DFT results

According to DD-r2SCANH, BeSe$_2$TeZn$_2$ (P3m1, trigonal) (+1.5% isotropic strain within the (10-10) plane) has a calculated smallest direct gap of 1.713 eV.
At the HSE06@PBE level, MoO$_{12}$W$_3$ (Pmm2, orthorhombic) (-0.5% isotropic strain within the (010) plane) shows a calculated smallest direct gap of 2.001 eV.
At the HSE06 level, LiMoO$_4$Rb (P6$_3$, hexagonal) shows a calculated smallest direct gap of 6.247 eV.
At the HSE06 level, HgMgS$_2$ (P3m1, trigonal) shows a calculated smallest direct gap of 1.752 eV and a hole mass (harmonic mean over directions) of 0.415 m_e.
At the HSE06 level, Mg$_4$STe$_3$ (Amm2, orthorhombic) shows a calculated smallest direct gap of 2.545 eV.
At the r²SCAN level, KYIn2I6 (R3) shows a calculated smallest direct gap of 2.873 eV.
At the HSEsol level, Br$_6$Ca$_2$LiNa (R3, rhombohedral) shows a calculated smallest direct gap of 5.673 eV.
According to GW (G0W0 from HSE06), CdI2-type HfSe$_2$ (+2.25% [11-20]/[1-100] shear strain) has a calculated smallest direct gap of 2.435 eV. As measured, unstrained HfSe2 (1T, P-3m1) has a smallest direct gap of 2.02 eV (reflectivity).
At the GW (G0W0 from r2SCAN) level, In2Ga3P4As (Cm) shows a calculated smallest direct gap of 1.743 eV.
At the GW (G0W0 from HSE06) level, O$_4$PSc (P6$_2$22, hexagonal) (in the unit cell of AlPO$_4$) shows a calculated smallest direct gap of 8.279 eV.
At the CAM-B3LYP level, InLiO2 (P63/mmc) shows a calculated smallest direct gap of 6.385 eV.
According to vdW-DF2, cubic Cl$_6$K$_2$Te has a calculated smallest direct gap of 2.427 eV.